Simulation summary

At the DFT-r2SCAN level, tetragonal PbTiO3 (space group P4mm) shows a mean atomic volume of 13.0 Å3/atom. Measurements on it find a volume of 12.66 Å³/atom (90 K, diffraction).

According to PBEsol+D3, a sheet of GaSe (remark: without LO-TO splitting) has a highest Γ-point phonon frequency of 319 cm⁻¹.

According to RPBE, ordered AgCl0.5Br0.5 (space group Amm2, #38) has a theoretical bandgap energy of 0.57 eV.

At the GFN1-xTB (tight binding) level, 4H-Ge (+1.12% shear strain between [1-100] and [0001]) (remark: without LO-TO splitting) shows a highest Γ-point phonon frequency of 230 cm⁻¹. When unstrained Ge (diamond, Fd-3m) is measured, the highest zone-centre phonon is 300.6 cm⁻¹ (Raman).